Simulation summary

Q: What does DFT-PBEsol give for NbCoNiAl (F-43m) (biaxial ε∥ = -1.5%, (001) plane)?
A: The volume is 12.8 Å³ per atom.

Q: What does r2SCAN+D3(BJ) give for TeAsBr (C2/m)?
A: The shear modulus (Hill average) is 9.60 GPa, the Young's modulus (Hill average) is 25.48 GPa and the Poisson's ratio (Hill average) is 0.327.

Q: What does DFT (LDA) give for Cu4MnSi2S7 (C2) (remark: doubtful: it includes the strain energy of another functional's geometry)?
A: The formation energy is -0.52 eV per atom.

Q: What does DFT-r2SCAN give for MgZrPt4Ga2 (Amm2)?
A: The theoretical band gap is 0.00 eV.

Task: estimate the EAM (force field) result for PtCo2CuAl4 (R-3m).
Answer: volume 13.4 Å³ per atom

Q: What does GW (G₀W₀@r2SCAN) give for GaAl7Sb2As6 (Pm)?
A: The theoretical band gap is 1.59 eV.

Task: estimate the TM result for Mo2CrTaN4 (P-3m1) (same cell size and shape as Mo2CrRuN4).
Answer: density of states within about 0.2 eV of the Fermi level 0.452 states/eV per atom

Q: What does SevenNet-l3i5 (machine-learned potential) give for Sr3NiN2O (P4/mmm) (remark: not the ground state)?
A: The elastic constant C44 is 30.36 GPa, the Poisson's ratio (Hill average) is 0.277, the longitudinal speed of sound in a polycrystal is 5.079 km/s, the transverse speed of sound in a polycrystal is 2.819 km/s and the elastic Debye temperature is 353.8 K.

Task: estimate the DFT-r2SCAN result for Sc2NbMo3 (R-3m).
Answer: volume 18.7 Å³ per atom

Q: What does MACE-MPA-0 (machine-learned potential) give for MgTaRu2 (Fm-3m)?
A: The longitudinal speed of sound in a polycrystal is 5.667 km/s, the transverse speed of sound in a polycrystal is 3.050 km/s and the elastic Debye temperature is 406.9 K.

Q: What does HISS give for Ti4InC2O (P-6m2)?
A: The lowest optical phonon at the zone centre (negative if imaginary) is 88.50 cm⁻¹.

Task: estimate the DFT-PBEsol result for Mg2CdZnO4 (Pm) (+0.8% uniaxial deformation along [100]).
Answer: theoretical band gap 1.39 eV

Q: What does DFT-HSE06 give for Ag2CdSiSe3Te (Cm) (at 0.5 GPa)?
A: The volume is 27.0 Å³ per atom.

Task: estimate the PET-MAD-S 1.6 (machine-learned potential) result for Sr4Ga3Si (Pmm2).
Answer: formation energy -0.53 eV per atom

Q: What does DFT-r2SCAN give for HfS2 (Fd-3m) (remark: doubtful: it includes the strain energy of another functional's geometry)?
A: The formation energy is -1.83 eV per atom.

As measured, InS (Pnnm) has a smallest direct gap of 2.45 eV (single crystal, 290 K, electroreflectance).
Task: estimate the DFT-HSE06 result for InS (Pnnm).
Answer: theoretical smallest direct gap 2.676 eV and hole mass (harmonic mean over directions) 0.684 m_e

Task: estimate the DD-r2SCANH result for CB4Cl6O (R3m) (at 0.5 GPa).
Answer: theoretical smallest direct gap 7.444 eV

Task: estimate the DFT-HSE06 result for Sc2PSe (Pmmn) (biaxial ε∥ = +0.75%, (001) plane).
Answer: theoretical band gap 0.00 eV

Q: What does evGW0@r2SCAN give for CuNbS3 (R-3)?
A: The theoretical band gap is 0.51 eV.

Task: estimate the DD-r2SCANH result for C28H20N2O2S2 (P21/c) (at 0.5 GPa).
Answer: theoretical band gap 2.50 eV

Task: estimate the AM05 result for WPt2Co (Cmcm) (remark: doubtful: it includes the strain energy of another functional's geometry).
Answer: formation energy -0.20 eV per atom

Q: What does DFT (LDA) give for MnCr2O8 (P-3) (magnetic ordering: UUD)?
A: The largest spin moment on one atom is 2.182 μB and the energy relative to the parallel start is 4.002 meV per Mn atom.

Task: estimate the MACE-MPA-0 (machine-learned potential) result for InAl5N5Sb (Cm) (remark: without LO-TO splitting).
Answer: highest zone-center phonon 798 cm⁻¹

Q: What does DFT-r2SCAN give for Ag4In3Sn3 (P2/c)?
A: The density is 7.907 g/cm³, the mean distance to the nearest neighbour is 2.862 Å, the lattice constant a is 6.304 Å, the lattice constant b is 9.483 Å, the lattice constant c is 7.955 Å and the β of the conventional cell is 90.59 °.